formula  space group  system  theory  remark  result  experiment
Si  Cmmm  -  AM05  -  electronic DOS in a window of about ±0.4 eV centered on the Fermi energy 0.364 states/eV per atom  -
Ca2Pt5AuAl4  Cmmm  -  PBEsol  doubtful  electronic DOS in a window of about ±0.4 eV centered on the Fermi energy 0.306 states/eV per atom; enthalpy of mixing ΔH$_{mix}$ from the P6/mmm end members CaPt$_3$Al$_2$ and CaAu$_3$Al$_2$ 3.542 meV per atom  -
RuTi  R-3m  -  PBEsol  -  electronic DOS in a window of about ±0.4 eV centered on the Fermi energy 0.290 states/eV per atom; polycrystalline shear modulus in the Voigt-Reuss-Hill approximation 115.4 GPa; Young's modulus E in the Hill approximation 297.5 GPa; elastic stiffness constant C$_{11}$ 379.6 GPa; elastic stiffness constant C$_{12}$ 150.4 GPa; elastic stiffness constant C$_{13}$ 173.2 GPa  -
Ge$_2$Mo$_2$SiTi$_3$W  Amm2  -  LDA  -  electronic DOS in a window of about ±0.4 eV centered on the Fermi energy 0.764 states/eV per atom; enthalpy of mixing ΔH$_{mix}$ from the P$\bar{6}$2m end members Ti$_3$Mo$_3$Ge$_2$Si and Ti$_3$W$_3$Ge$_2$Si -1.164 meV per atom  -
ordered Zr$_{0.5}$Ti$_{0.5}$F$_3$  Fm$\bar{3}$m  -  PBEsol  not the ground state  electronic DOS in a window of about ±0.4 eV centered on the Fermi energy 0.441 states/eV per atom; spin polarization ratio near the Fermi energy 87.88 %; largest atomic spin magnetic moment 1.186 μB  -
GeInLaSi  P3m1  -  LDA  -  electronic DOS in a window of about ±0.4 eV centered on the Fermi energy 0.378 states/eV per atom; enthalpy of mixing ΔH$_{mix}$ from the P$\bar{3}$m1 end members LaInSi$_2$ and LaInGe$_2$ 6.952 meV per atom  -
Ag$_3$Bi$_6$NiPt$_2$  R$\bar{3}$  -  mBEEF  -  electronic DOS in a window of about ±0.4 eV centered on the Fermi energy 0.354 states/eV per atom  -
CuMn  P4/mmm  -  r2SCAN  -  electronic DOS in a window of about ±0.4 eV centered on the Fermi energy 0.409 states/eV per atom; ω$_{max}$(Γ) of the simulation cell 250.4 cm^-1; largest atomic spin magnetic moment 3.925 μB  -
LaO  Fm-3m  -  LDA  doubtful  electronic DOS in a window of about ±0.4 eV centered on the Fermi energy 0.396 states/eV per atom  -
Cu$_4$MgSc  F$\bar{4}$3m  -  N12-SX  -  electronic DOS in a window of about ±0.4 eV centered on the Fermi energy 0.372 states/eV per atom  -
In$_4$NSb$_3$  P$\bar{4}$3m  -  PBEsol  -  electronic DOS in a window of about ±0.4 eV centered on the Fermi energy 0.408 states/eV per atom; enthalpy of mixing ΔH$_{mix}$ from the F$\bar{4}$3m end members InSb and InN 189.5 meV per atom  -
CrSb2  I4/mcm  -  LDA  -  electronic DOS in a window of about ±0.4 eV centered on the Fermi energy 0.812 states/eV per atom; spin polarization ratio near the Fermi energy 22.21 %; largest atomic spin magnetic moment 2.244 μB  CrSb2 (marcasite, Pnnm): ordered moment 1.94 μB (for Cr, neutron diffraction)
AlGaGe$_2$Ta$_8$  P422  -2.4% (001) biaxial strain  r2SCAN+SOC  -  electronic DOS in a window of about ±0.4 eV centered on the Fermi energy 0.511 states/eV per atom; energy relative to the unstrained structure 23.11 meV per atom; avg. in-plane stress (+ = tension) -9.038 GPa  -
GeMn$_4$Pr$_2$Si$_3$  Amm2  -  HSE06  doubtful  electronic DOS in a window of about ±0.4 eV centered on the Fermi energy 0.411 states/eV per atom; spin polarization ratio near the Fermi energy -24.87 %; largest atomic spin magnetic moment 3.480 μB  -
AuCuMnPt  Pmmm  lattice fixed to that of MnIrPtAu  AM05  -  electronic DOS in a window of about ±0.4 eV centered on the Fermi energy 0.338 states/eV per atom; largest atomic spin magnetic moment 3.931 μB  -
AsBi$_2$La  C2/m  -  LDA  -  electronic DOS in a window of about ±0.4 eV centered on the Fermi energy 0.534 states/eV per atom  -
Ti8Fe2ZnCd  I4/mmm  +0.75% uniaxial strain along [001]  r2SCAN  -  electronic DOS in a window of about ±0.4 eV centered on the Fermi energy 0.707 states/eV per atom; energy relative to the unstrained structure 0.306 meV per atom; σ (uniaxial, tension positive) 0.737 GPa  -
MoN$_2$Ti  P$\bar{6}$  lattice fixed to that of ZrMoN$_2$  r2SCAN+SOC  -  electronic DOS in a window of about ±0.4 eV centered on the Fermi energy 0.239 states/eV per atom  -
half-Heusler RuSbZr  -  -  r2SCAN  -  electronic DOS in a window of about ±0.4 eV centered on the Fermi energy 1.067 states/eV per atom; ω$_{max}$(Γ) of the simulation cell 210.1 cm^-1  -
C$_2$Ir  Immm  lattice fixed to that of IrB$_2$  PBEsol  -  electronic DOS in a window of about ±0.4 eV centered on the Fermi energy 0.494 states/eV per atom; ω$_{max}$(Γ) of the simulation cell 1013 cm^-1  -
BiNb$_2$Ta$_3$  Cmmm  -  WC  -  electronic DOS in a window of about ±0.4 eV centered on the Fermi energy 0.741 states/eV per atom; enthalpy of mixing ΔH$_{mix}$ from the Cmmm end members Nb$_5$Bi and Ta$_5$Bi 14.79 meV per atom  -
Ca2ScAg3  P4/mmm  -  r2SCAN  -  electronic DOS in a window of about ±0.4 eV centered on the Fermi energy 0.683 states/eV per atom  -
CrSb$_4$W  I422  -  PBEsol  -  electronic DOS in a window of about ±0.4 eV centered on the Fermi energy 0.711 states/eV per atom; spin polarization ratio near the Fermi energy 6.43 %; ω$_{max}$(Γ) of the simulation cell 194.6 cm^-1; largest atomic spin magnetic moment 2.326 μB; enthalpy of mixing ΔH$_{mix}$ from the I4/mcm end members CrSb$_2$ and WSb$_2$ -3.337 meV per atom  -
Al$_3$GaMo$_4$Zr$_4$  Amm2  -1.2% (001) biaxial strain  HSE06  -  electronic DOS in a window of about ±0.4 eV centered on the Fermi energy 0.415 states/eV per atom; avg. in-plane stress (+ = tension) -3.767 GPa  -
CdSi  Cmcm  -  HSE06  -  electronic DOS in a window of about ±0.4 eV centered on the Fermi energy 0.271 states/eV per atom  -
Co2ZnSi  Cmmm  -  LDA  -  electronic DOS in a window of about ±0.4 eV centered on the Fermi energy 0.496 states/eV per atom  -
Al$_3$PtTa$_2$  P6$_3$/mmc  -  mBEEF  -  electronic DOS in a window of about ±0.4 eV centered on the Fermi energy 0.357 states/eV per atom  -
CrFe$_4$Pd  F$\bar{4}$3m  -  AM05  -  electronic DOS in a window of about ±0.4 eV centered on the Fermi energy 1.812 states/eV per atom; spin polarization ratio near the Fermi energy 12.76 %; largest atomic spin magnetic moment 2.126 μB  -
Hf$_3$InIr$_6$Mg$_2$  Immm  -  BEEF-vdW  -  electronic DOS in a window of about ±0.4 eV centered on the Fermi energy 0.286 states/eV per atom  -
Fe$_2$NiTe$_3$  R$\bar{3}$c  -  r2SCAN  -  electronic DOS in a window of about ±0.4 eV centered on the Fermi energy 0.776 states/eV per atom; ω$_{max}$(Γ) of the simulation cell 231.0 cm^-1  -
MoNb$_3$  P4/mmm  -  LDA+SOC  -  electronic DOS in a window of about ±0.4 eV centered on the Fermi energy 1.139 states/eV per atom  -
ScPt2Pd  P4/mmm  -  BEEF-vdW  -  electronic DOS in a window of about ±0.4 eV centered on the Fermi energy 0.733 states/eV per atom  -